In experiments on BaO3Ti (P4mm), a = 3.994, c = 4.033 Å (tetragonal perovskite, XRD). According to DFT (PBEsol), tetragonal perovskite BaO₃Ti (remark: doubtful) has a lattice constant c of 4.050 Å. In the lab, unstrained Te3Tl5 (Cr5B3 type, I4/mcm) shows a density of 9.29 g/cm³ (X-ray density, X-ray diffraction). In the lab, unstrained Te3Tl5 (tetragonal, I4/mcm) shows a = 8.929, c = 12.607 Å (298 K). At the DFT (PBEsol) level, Te₃Tl₅ (space group I4/mcm) (-2% isotropic strain within the (100) plane) shows a lattice constant c of 12.45 Å, a density of 9.740 g/cm³, a mean distance to the nearest neighbour of 3.133 Å, a shortest distance from Tl to its first shell of neighbours of 3.113 Å, a longest distance from Tl to its first shell of neighbours of 3.986 Å and a strain normal to the (100) plane of 1.699 %. According to DFT (PBEsol), Os4GeSi3 (space group R3) (+1.5% biaxial strain in the (11-20) plane) has a lattice constant c of 8.491 Å, a density of 13.65 g/cm³, a mean distance to the nearest neighbour of 2.395 Å, a shortest distance from Os to its first shell of neighbours of 2.377 Å, a longest distance from Os to its first shell of neighbours of 2.996 Å and a strain normal to the (11-20) plane of -1.072 %. At the DFT (PBEsol) level, Ga2CS (space group R3m) shows a lattice constant c of 18.27 Å. At the PBE+D3(BJ) level, Al₂SSe (space group R3m) (remark: doubtful) shows a lattice constant c of 23.98 Å. As measured, unstrained CdCl2 (CdCl2 type, R-3m) has c = 17.48 Å. As measured, unstrained CdCl2 (rhombohedral, R-3m) has a density of 4.08 g/cm³ (298 K). At the PBE+D3(BJ) level, CdCl₂ (space group R3̄m) ([11̄00] axis strained uniaxially by -0.75%) shows a lattice constant c of 17.51 Å, a density of 4.067 g/cm³, a mean distance to the nearest neighbour of 2.646 Å, a shortest distance from Cd to its first shell of neighbours of 2.646 Å, a longest distance from Cd to its first shell of neighbours of 2.657 Å and a mean transverse strain of 0.257 %. According to DFT (PBEsol), Al₂C₃Zr₅ (space group R3̄m) (+1.6% isotropic strain within the (112̄0) plane) has a lattice constant c of 52.26 Å, a density of 5.470 g/cm³, a mean distance to the nearest neighbour of 2.435 Å, a shortest distance from C to its first shell of neighbours of 2.241 Å, a longest distance from C to its first shell of neighbours of 2.397 Å and a strain normal to the (11-20) plane of -0.734 %. According to DFT (PBE), CaINNa₂ (space group P4/mmm) ([100] axis strained uniaxially by +1.5%) has a lattice constant c of 4.728 Å, a density of 3.200 g/cm³, a mean distance to the nearest neighbour of 2.628 Å, a shortest distance from I to its first shell of neighbours of 3.421 Å, a longest distance from I to its first shell of neighbours of 3.529 Å and a mean transverse strain of -0.270 %. Experimentally, unstrained O3W (P4/nmm) has a = 5.303, c = 3.935 Å (diffraction). Experimentally, unstrained O3W (monoclinic, P21/c) has a density of 7.2 g/cm³. According to DFT (PBEsol), tetragonal O₃W (space group P4/nmm) (-0.5% isotropic strain within the (100) plane) has a lattice constant c of 3.894 Å, a density of 6.944 g/cm³, a mean distance to the nearest neighbour of 1.837 Å, a shortest distance from O to its first shell of neighbours of 1.774 Å, a longest distance from O to its first shell of neighbours of 1.900 Å and a strain normal to the (100) plane of 0.449 %. According to DFT (PBEsol), Ba₂O₆SnTa (space group P4/mmm) (-1.2% isotropic strain within the (100) plane) has a lattice constant c of 8.329 Å, a density of 7.812 g/cm³, a mean distance to the nearest neighbour of 2.197 Å, a shortest distance from Ba to its first shell of neighbours of 2.899 Å, a longest distance from Ba to its first shell of neighbours of 2.970 Å and a strain normal to the (100) plane of 0.606 %. According to DFT (PBEsol), GaMo₃SnZr₃ (space group R3) ([11̄00] axis strained uniaxially by +1.5%) has a lattice constant c of 8.980 Å, a density of 8.637 g/cm³, a mean distance to the nearest neighbour of 2.642 Å, a shortest distance from Sn to its first shell of neighbours of 2.862 Å, a longest distance from Sn to its first shell of neighbours of 3.015 Å and a mean transverse strain of -0.520 %. At the DFT (PBE) level, GeO₈Si₃ (space group P3) (-1% isotropic strain within the (101̄0) plane) shows a lattice constant c of 8.756 Å, a density of 2.397 g/cm³, a mean distance to the nearest neighbour of 1.638 Å, a shortest distance from O to its first shell of neighbours of 1.616 Å, a longest distance from O to its first shell of neighbours of 1.763 Å and a strain normal to the (10-10) plane of 0.443 %.